{"formula": "Bi2PbCa", "sg": "P4/mmm", "xc": "r2SCAN+rVV10", "formation energy [eV/atom]": -0.4}
{"formula": "lithium ditellurite", "sg": "P21/c", "xc": "r2SCAN+rVV10", "volumetric mass density [g/cm3]": 4.77, "energy relative to competing phases [meV per atom]": -4, "cohesive energy Ec [eV/atom]": 4.08}
{"formula": "RhAgS2", "sg": "Fd-3m", "xc": "r2SCAN", "net magnetic moment μ [μB per atom]": 0.0}
{"formula": "HfRb2Ge3O9", "sg": "P63/m", "xc": "r2SCAN", "volumetric mass density [g/cm3]": 4.96, "energy relative to competing phases [meV per atom]": -42, "cohesive energy Ec [eV/atom]": 5.34}
{"formula": "SnCs4SiP4", "sg": "I222", "xc": "r2SCAN", "net magnetic moment μ [μB per atom]": 0.0}
{"formula": "nickel triphosphide", "sg": "Im-3", "xc": "r2SCAN, from the Fermi surface", "average Drude plasma frequency [eV]": 2.67}
{"formula": "anatase titanium(IV) oxide", "xc": "a calculation of effective masses (r2SCAN on HSE06's structure, without spin-orbit coupling)", "hole effective mass in the lightest direction [mₑ]": 1.18, "hole effective mass in the heaviest direction [mₑ]": 2.21, "splitting between the top two valence bands at the VBM [eV]": 0.22, "smallest splitting between the lowest and next conduction bands near the conduction band minimum [eV]": 0.51, "minimum energy spacing between the highest and second-highest valence bands near the band edge [eV]": 0.00, "experiment": "hole mass 0.8 m_e (anatase)"}
{"formula": "CaPdGe3", "sg": "I4mm", "xc": "r2SCAN", "net magnetic moment μ [μB per atom]": 0.0}
{"formula": "AcCsGeTe4", "sg": "P21", "xc": "r2SCAN", "formation energy [eV/atom]": -1.1}
{"formula": "lithium bisulfide", "sg": "Ama2", "xc": "r2SCAN+rVV10", "atomic volume [Å³ per atom]": 15, "experiment": "volume 15.90 Å³/atom (diffraction)"}
{"formula": "GaTa4C3", "sg": "R-3m", "xc": "linear response in PBEsol", "λ": 0.67}
{"formula": "Pb2MgCa", "sg": "P4/mmm", "xc": "PBEsol", "atomic volume [Å³ per atom]": 27}
{"formula": "trimagnesium diarsenide", "sg": "Pbcn", "case": "start: r²SCAN", "xc": "GW (G₀W₀@r2SCAN)", "computed energy band gap [eV]": 2.0, "experiment": "Mg3As2 (cubic, Ia-3): band gap 2.6 eV"}
{"formula": "AuRbF2", "sg": "R-3m", "xc": "r2SCAN", "atomic volume [Å³ per atom]": 26}
{"formula": "2H-tungsten(IV) selenide", "xc": "r2SCAN+rVV10, harmonic", "r2SCAN frequency of the lowest optical mode at Γ (negative values denote imaginary frequencies) [1/cm]": 22, "max. phonon frequency at q = 0 (r2SCAN, without NAC) [1/cm]": 310, "r2SCAN minimum phonon frequency ω_min over cell-doubling modes (< 0 if imaginary) [1/cm]": 15, "most negative vibrational frequency with the r2SCAN meta-GGA (0 if all frequencies are real) [1/cm]": 0, "ω_max (r2SCAN) [1/cm]": 310, "r2SCAN phonon frequency averaged over all modes [1/cm]": 190, "experiment": "highest zone-centre phonon 310 cm⁻¹ (resonant Raman scattering)"}
{"formula": "TaMg4Li3O8", "sg": "Cm", "xc": "r2SCAN", "atomic volume [Å³ per atom]": 9}
{"formula": "Al2Li3", "sg": "R-3m", "xc": "r2SCAN", "formation energy [eV/atom]": -0.2}
{"formula": "Hg3BrF5", "sg": "Cm", "xc": "r2SCAN+D4", "net magnetic moment μ [μB per atom]": 0.0}
{"formula": "β-Ag2Te", "sg": "P21/c", "xc": "r2SCAN+rVV10", "volume-normalized absorption cross-section of a small spherical particle in water, averaged over λ = 400–700 nm [μm² per μm³]": 8.6}
{"formula": "UScC2", "sg": "R-3m", "xc": "r2SCAN", "atomic volume [Å³ per atom]": 14}
{"formula": "Nb3Na2RbO9", "sg": "P3c1", "xc": "r2SCAN+rVV10", "ε(0)": 42}
{"formula": "KLiZnN12", "sg": "I222", "xc": "r2SCAN", "atomic volume [Å³ per atom]": 18}
{"formula": "LaPb3CsTe5", "sg": "R3m", "xc": "r2SCAN+rVV10", "volumetric mass density [g/cm3]": 6.65, "energy relative to competing phases [meV per atom]": 27, "cohesive energy Ec [eV/atom]": 3.65}
{"formula": "YLu2S4", "sg": "C2/m", "case": "wavelength: 633, thickness: 10", "xc": "PBEsol, for the best-conducting or the mean polarisation", "lowest plasmon energy for the most conductive or the average polarisation [eV]": 1.56}